{"formula": "brownmillerite-type Sr2FeScO5", "xc": "r²SCAN+U", "bulk modulus [GPa]": 120}
{"formula": "cubic BaSnO3", "sg": "Pm-3m", "xc": "DFT-r2SCAN", "bulk modulus [GPa]": 159, "observed": "bulk modulus 176 GPa (cubic perovskite, powder, 300 K, high-pressure synchrotron x-ray diffraction)"}
{"formula": "YbMo6S8", "sg": "No. 148", "xc": "DFT-r2SCAN", "bulk modulus [GPa]": 76}
{"formula": "BaScO3", "sg": "No. 221", "xc": "DFT-r2SCAN", "bulk modulus [GPa]": 127}